First-principles data

ordered BeTe$_{0.75}$Se$_{0.25}$ (I$\bar{4}$2m)
functional: diffusion Monte Carlo on cohesion (with LDA's fixed nodes, against r²SCAN+rVV10)
change in cohesive energy on going from DFT to diffusion QMC: -0.24 eV/atom

Zr2MnFe3 (R-3m)
functional: r2SCAN
bulk modulus: 133 GPa

AlFe$_{8}$Sc$_{3}$ (R3m)
functional: r2SCAN
mass per unit volume: 5.94 g cm⁻³
E$_{compound}$ − E$_{competing}$ phases: 33 meV per atom
atomisation energy per atom: 4.57 eV/atom
density of states at the Fermi level: 0.56 per eV per atom

Bi$_{3}$AcS$_{6}$ (P2$_{1}$/m)
functional: r²SCAN+rVV10
volume per atom: 25.4 Å³ per atom

Sc$_{2}$Se$_{3}$O$_{10}$ (P2$_{1}$/c)
functional: r²SCAN+rVV10
mass per unit volume: 3.74 g cm⁻³
E$_{compound}$ − E$_{competing}$ phases: -19 meV per atom
atomisation energy per atom: 4.89 eV/atom

HgNO3 (P21)
functional: r²SCAN+rVV10
calculated smallest direct gap: 3.24 eV

calcite-type scandium borate
functional: r2SCAN
total magnetic moment per atom: 0.00 Bohr magnetons per atom

LiSrRhF6 (P312)
functional: r2SCAN
volume per atom: 13.8 Å³ per atom

LaPd5 (P6/mmm)
functional: r2SCAN
volume per atom: 18.4 Å³ per atom
experiment: volume = 17.97 Å³/atom (diffraction)

Zn$_{2}$Si$_{2}$AsP$_{3}$ (C2)
functional: r2SCAN
enthalpy of formation: -0.37 eV/atom

Sr$_{3}$SbN (P6$_{3}$/mmc)
functional: r2SCAN
mass per unit volume: 4.61 g cm⁻³
E$_{compound}$ − E$_{competing}$ phases: 25 meV per atom
atomisation energy per atom: 3.65 eV/atom

Ga$_{2}$Si$_{2}$O$_{7}$ (P2$_{1}$/c)
functional: HSE06
enthalpy of formation: -2.45 eV/atom

rock-salt ThN (Fm-3m)
functional: r2SCAN
elastic shear modulus: 91 GPa
E-modulus: 236 GPa

Bi$_{5}$KS$_{8}$ (Cm)
functional: HSE06
calculated band gap: 1.51 eV

FeCo4 (I4/m)
functional: r²SCAN, at 300 K with vibrations
phonon-corrected volume V at 300 K from the r2SCAN meta-GGA: 11.24 Å³ per atom

ordered InAs$_{0.25}$P$_{0.75}$ (Amm2)
functional: the RPA on the bulk modulus (on r²SCAN's orbitals)
bulk modulus in the random-phase approximation: 70.5 GPa

alpha-cristobalite silica
functional: r²SCAN0
total magnetic moment per atom: 0.00 Bohr magnetons per atom

Ni$_{8}$Sr$_{2}$P (Amm2)
functional: r2SCAN
enthalpy of formation: -0.18 eV/atom

Ruddlesden-Popper Al$_{2}$La$_{2}$SrO$_{7}$ (I4/mmm)
functional: r²SCAN+rVV10
enthalpy of formation: -3.58 eV/atom

ZrCrCuSe$_{4}$ (P4$_{1}$22), (110) surface plane
functional: r2SCAN
ionization potential: 5.37 eV

AlCd$_{2}$AgTe$_{4}$ (I$\bar{4}$2m)
functional: r2SCAN
elastic shear modulus: 15 GPa
E-modulus: 41 GPa

Ruddlesden-Popper Ba2ZrO4 (I4/mmm)
functional: HSE06
calculated band gap: 4.60 eV

AgLiF$_{2}$ (R$\bar{3}$m)
functional: the relaxation of a second structure type (r²SCAN)
ΔE$_{g}$ (DFT) on going to the chalcopyrite phase: -0.39 eV
volume change on transformation to the chalcopyrite structure: 4.6 %

yavapaiite-type BaTiP$_{2}$O$_{8}$
functional: r2SCAN
volume per atom: 13.9 Å³ per atom